Simulation summary

* Cd2HgMgS4 (space group #6), +1.2% [001] uniaxial strain: LDA strain energy 0.477 meV/atom, longitudinal stress in uniaxial tension (+) or compression (−) 0.607 GPa
* MgGeN2 (space group R3m), +1% biaxial strain in the (10-10) plane: N12-SX computed direct band gap 1.596 eV [expt.: MgGeN2 (Pna21): band gap 4.28 eV (film, optical transmittance)]
* LaScOTe2 (space group P4/nmm): r2SCAN (remark: doubtful) density of states N(E) averaged over approximately EF ± 0.4 eV 0.236 states/eV per atom
* Ir5Mo (space group #65): PBEsol atomic volume 14.2 Å3/atom
* Ba2Br3H3O3Sr (space group #146), +1% [11-20] uniaxial strain: r2SCAN atomic volume 21.3 Å3/atom
* Rh2PtSn (space group P4/mmm): N12 density of states N(E) averaged over approximately EF ± 0.2 eV 0.818 states/eV per atom, average Fermi velocity 3.658 10⁵ m/s
* AgO4VZn (space group #82): PBEsol (remark: without LO-TO splitting) highest-frequency Γ mode without LO–TO splitting 830 cm-1
* NaTaF6 (space group Fm-3m): r2SCAN (remark: doubtful) directionally averaged hole effective mass (harmonic mean) 5.536 m_0
* gamma-yttrium pyrosilicate: r²SCAN+D3(BJ) (remark: doubtful: it includes the strain energy of another functional's geometry) formation energy per atom -3.55 eV atom⁻¹
* CaAl2Si2 (space group P63/mmc): PET-OMAD-S (machine-learned potential) formation energy per atom -0.28 eV atom⁻¹
* B4P3Sb (space group Amm2), +1.5% uniaxial strain along [100], other dimensions held: HSE06 computed direct band gap 1.269 eV
* SSbSc (space group #129): SOGGA bulk modulus K 69 GPa